Computed values

Formula, Symmetry, Case, Method, Remark, Result, experimental value
Na2GeBrCl3, Cm, -, r2SCAN+rVV10, -, pressure derivative of the average refractive index (dn/dP) 76.23 10⁻³ per GPa; largest stress-optical coefficient 111.82 per TPa; maximum M_2 (longitudinal acoustic mode) 667.79 10⁻¹⁵ s³/kg; maximum Brillouin figure of merit n⁷p²/(ρv) 5105 10⁻⁹ m² s/kg, -
Li2Ti3Pd2AuIn2Al, I-4m2, (211) surface, DFT (r2SCAN), may be polar, E_surf 1.65 J/m^2, -
GaKP2Si4Sn, P3m1, -, hybrid DFT (HSE06), -, calculated energy band gap 0.36 eV, -
KTe2, C2/c, -, DFT (r2SCAN), -, net magnetization 0.00 μB/atom, -
B6Be12Si, Cm, -, DFT-PBEsol, -, formation energy -0.03 eV atom⁻¹, -
thortveitite (O7Sc2Si2), C2/m, -, DFT (r2SCAN), -, optical dielectric constant 3.33; lowest Γ-point optical vibrational wavenumber 139 cm⁻¹; top of the phonon spectrum at Γ with the LO–TO correction applied 1226 cm⁻¹, -
BaS9, C2, -, DFT (r2SCAN), -, formation energy -0.47 eV atom⁻¹, -
Ag2SiTe4Zn, I-4, (110)-oriented surface, r2SCAN+rVV10, -, E_surf 0.56 J/m^2, -
Re3Cu3As4, R-3, -, hybrid DFT (HSE06), -, calculated minimum direct energy gap 0.54 eV, -
B2Li2Na2O5, Cmcm, -, DFT (r2SCAN), -, cell volume per atom 9.9 Å^3/atom, "volume = 10.07 Å³/atom (296 K, diffraction)"
ScHf3C4, Pm-3m, -, DFT-PBEsol, -, ρ 10.69 g/cm^3; decomposition energy (negative if stable) 48 meV per atom; density of states at the Fermi level 0.26 per eV per atom, -
half-Heusler RhSbTh, -, "temperature: 900, bands: hse06, carriers: holes, doping: 19", r2SCAN's bands fitted to HSE06's (with spin-orbit coupling), -, HSE06+SOC band gap of the bands used 1.15 eV, -
AlBBe, F-43m, "temperature: 300, grain: 1", Boltzmann equation in r2SCAN, -, r2SCAN BTE mode-averaged phonon linewidth normalized by frequency at room temperature 1.40 %; wave-like tunneling fraction of the lattice thermal conductivity at room temperature from the Boltzmann transport equation with r2SCAN 1.36 %, -
CrHfO6Sb, P42nm, -, r2SCAN+U, -, "site magnetic moment (max.) 2.46 μB; μ_0M 0.00 T; lowest energy among non-FM spin configurations, referenced to FM -2 meV per magnetic atom", -
LiC6, P63/mmc, -, DFT (r2SCAN), -, formation energy -0.02 eV atom⁻¹, -
rocksalt LaN, -, -, "HSE06 with spin-orbit coupling where it matters, averaged at 300 K", -, average hole effective mass (HSE06) 0.61 m0, -
GeSi, P-3m1, -, DFT (r2SCAN), -, cell volume per atom 21.4 Å^3/atom, -
Al2Ga2O8Sn, C2/m, -, DFT (r2SCAN), -, calculated energy band gap 3.50 eV, -
Ba4Pt3Si16P4, P-43n, -, r2SCAN+rVV10, -, cell volume per atom 20.1 Å^3/atom, -
ordered PbAs0.25P0.75, P-3, -, hybrid DFT (HSE06), -, calculated minimum direct energy gap 0.99 eV, -
Pt3Rb4S5, P63/mcm, -, DFT (r2SCAN), -, formation energy -0.97 eV atom⁻¹, -
LaNdO7Zr2, Imma, -, DFT (r2SCAN), -, shear modulus of elasticity 92 GPa; Young's modulus (Y) 234 GPa, -
HgOs5Ti6, P4/mmm, -, DFT (r2SCAN), -, shear modulus of elasticity 114 GPa; Young's modulus (Y) 292 GPa, -
B2FeO4, I-4, -, r2SCAN+U, -, cell volume per atom 8.5 Å^3/atom, -
GaNa3O4V, P3m1, -, DFT (r2SCAN), -, formation energy -1.93 eV atom⁻¹, -
GaO2Tl, Ima2, -, DFT (r2SCAN), -, ε_elec from r2SCAN 5.24, -
KNiF5, P212121, wavelength: 193, hybrid DFT (HSE06), -, HSE06 refractive index at 193 nm 1.95; birefringence at 193 nm from the HSE06 band structure 0.321, -
Cd2Nb2O7, Fd-3m, (111)-oriented surface, DFT (r2SCAN), -, E_surf 1.23 J/m^2, -
HfSnS3, R-3, -, DFT (r2SCAN), -, cell volume per atom 25.7 Å^3/atom, HfSnS3 (Pnma): volume = 23.42 Å³/atom (diffraction)
Cd4Mg3SnTe8, R3m, -, DFT (r2SCAN), -, optical dielectric constant 7.28, -
GdO3Ta, Amm2, -, DFT (r2SCAN), -, shear modulus of elasticity 68 GPa; Young's modulus (Y) 181 GPa, -
Mn5S8Sc2, I-4m2, -, DFT (r2SCAN), -, formation energy -1.34 eV atom⁻¹, -